crystal	space group	system	theory	result	measured
TiAuAl	I4mm	-	GGA-PBEsol	resistivity times mean free path, ρλ (mean over directions) 13.17 10⁻¹⁶ Ω m²; resistivity times mean free path, ρλ (in the basal plane) 13.78 10⁻¹⁶ Ω m²; resistivity times mean free path, ρλ (along c) 12.11 10⁻¹⁶ Ω m²; Poisson's ratio (Hill average) 0.311; longitudinal speed of sound in a polycrystal 4.863 km/s; transverse speed of sound in a polycrystal 2.549 km/s	-
tetragonal SiGe<sub>3</sub>O<sub>8</sub>	P-4	(001)-plane biaxial strain: +1.2%	HSE06+BSE	binding energy of the lowest direct exciton 1.406 eV; energy of the lowest bright exciton 4.776 eV; refractive index at 589 nm with excitons 1.659	-
tetragonal Mo<sub>2</sub>IrSi<sub>3</sub>	P4/mmm	+3% equibiaxial strain in (110), other strain components zero	GGA-PBEsol	lowest optical phonon at the zone centre (negative if imaginary) 23.66 cm⁻¹	-
NbWMo4	Cmmm	-	BEEF-vdW	volume 16.3 Å³ per atom	-
Cd3HgS2Se2	P3m1	-	GGA-PBEsol	bulk modulus 56 GPa	-
rhombohedral Ge<sub>3</sub>Si<sub>5</sub>	R3m	-	GGA-PBEsol	volume 21.0 Å³ per atom	-
Cd4HgTe5	R3m	-	r²SCAN	lattice constant a 4.642 Å; lattice constant c 56.77 Å; density 6.059 g/cm³; mean distance to the nearest neighbour 2.840 Å; shortest distance from Hg to its first shell of neighbours 2.844 Å; longest distance from Hg to its first shell of neighbours 2.846 Å	-
Ti4VPd3	P4/mmm	-	HISS	calculated band gap 0.00 eV	-
ScS	P-6m2	-	GGA-PBEsol	volume 17.5 Å³ per atom	ScS (Fm-3m): volume 17.23 Å³/atom (diffraction)
monoclinic K<sub>2</sub>Ag<sub>2</sub>ZrSe<sub>4</sub>	C2/m	-	MACE-MPA-0+D3(BJ) (machine-learned potential)	lowest optical phonon at the zone centre (negative if imaginary) 45.25 cm⁻¹	-
orthorhombic MgTiRuIr	Imm2	-	r²SCAN	lattice constant a 4.343 Å; lattice constant b 4.350 Å; lattice constant c 6.151 Å; density 10.45 g/cm³; mean distance to the nearest neighbour 2.661 Å; mean distance from Mg to its 8 nearest neighbours 2.662 Å	-
trigonal Ag<sub>2</sub>ZrF<sub>6</sub>	P-31m	-	B1WC	volume 15.6 Å³ per atom	-